{"formula": "monoclinic Ti2PtS4Se2", "sg": "C2/m, No. 12", "xc": "r2SCAN+D3(BJ)", "remark": "doubtful", "average electron effective mass [m₀]": 0.88}
{"formula": "monoclinic AsNS2F6", "sg": "C2/m, No. 12", "xc": "rVV10", "theoretical direct band gap [eV]": 2.342}
{"formula": "trigonal ordered AlP0.75As0.25", "sg": "P3m1, No. 156", "xc": "PBEsol", "bulk modulus K [GPa]": 83}
{"formula": "WO2", "sg": "Fm-3m", "xc": "GAM", "mean atomic volume [Å³/atom]": 10, "experimental value": "WO2 (P21/c): volume = 11.09 Å³/atom (diffraction)"}
{"formula": "Sr2InNbO6", "sg": "Fm-3m", "xc": "optB88-vdW", "theoretical band-gap energy [eV]": 3.5}
{"formula": "orthorhombic AgAuCuTaTe4", "sg": "P222, No. 16", "xc": "PET-MAD-S 1.6 (machine-learned potential)", "enthalpy of formation [eV atom⁻¹]": -0.3}
{"formula": "tetragonal YAgS2", "sg": "P-421m, No. 113", "xc": "PET-MAD-S 1.6 (machine-learned potential)", "bulk modulus K [GPa]": 70}
{"formula": "monoclinic Nb3SeTe8", "sg": "C2/m, No. 12", "xc": "r2SCAN", "DOS near E_F (about ±0.4 eV) [states/eV per atom]": 0.636}
{"formula": "tetragonal YbRu2Si2", "sg": "I4/mmm, No. 139", "xc": "r2SCAN-L", "remark": "4f levels left out", "theoretical band-gap energy [eV]": 0.0}
{"formula": "orthorhombic MgScB4", "sg": "Pmmm, No. 47", "case": "superlattice with a 1 + 1 repeat", "xc": "PBEsol", "resistivity ρ at 300 K [uOhm cm]": 9}
{"formula": "rocksalt scandium monosulfide", "case": "+3.6% [110] uniaxial strain", "xc": "LDA", "DOS near E_F (about ±0.2 eV) [states/eV per atom]": 0.480, "mean carrier speed at the Fermi energy [10⁵ m/s]": 7.601, "strain energy [meV atom⁻¹]": 8.772, "applied uniaxial stress (σ > 0 for tension) [GPa]": 4.630}
{"formula": "Ag2In2Se3Te", "sg": "C2", "xc": "AK13", "remark": "doubtful", "mean high-frequency relative permittivity": 6.958, "static refractive index n(0) averaged over directions": 2.638}